Computed values

Calculations on pyrite-type PdAs2 with PBEsol yield a formation energy of -0.34 eV per atom.
With MACE-MPA-0 (machine-learned potential), we obtain for C1 O6 Ti2 in C222 a formation energy of -2.44 eV per atom.
Calculations on La1 O4 Ta1 in C2/c with PBEsol yield a formation energy of -3.29 eV per atom.
With LDA, we obtain for Co1 Ru1 in Cmcm (remark: doubtful: it includes the strain energy of another functional's geometry) a formation energy of 0.10 eV per atom.
Calculations on Ag1 N1 O2 in Imm2 with r2SCAN+D3(BJ) yield a formation energy of -0.15 eV per atom. In the lab, it shows a formation enthalpy of -44.4 kJ/mol (298.15 K).
Calculations on Sc2AlInN4 in Pmm2 with PET-OMat-S+D3(BJ) (machine-learned potential) yield a formation energy of -1.27 eV per atom.
With PBE, we obtain for Sr2Ca4SnGeO2 in Cmmm (remark: doubtful: it includes the strain energy of another functional's geometry) a formation energy of -1.50 eV per atom.
With PET-OMAD-S (machine-learned potential), we obtain for Bi1 Pd6 Sb3 Se4 in Cm a formation energy of -0.38 eV per atom.
Calculations on Cl6 Cs2 Si1 in Fm-3m with SevenNet-l3i5 (machine-learned potential) yield a formation energy of -1.57 eV per atom.
With LDA, we obtain for β-Si3N4 (remark: doubtful: it includes the strain energy of another functional's geometry) a formation energy of -1.47 eV per atom. As measured, it has a formation enthalpy of -828 kJ/mol (powder, 298.15 K, fluorine combustion calorimetry).
With SevenNet-l3i5 (machine-learned potential), we obtain for Ca3 La3 Pb2 in R-3m a formation energy of -0.39 eV per atom.
With PBEsol, we obtain for Sr2CdSi2O7 in P-421m a formation energy of -2.76 eV per atom.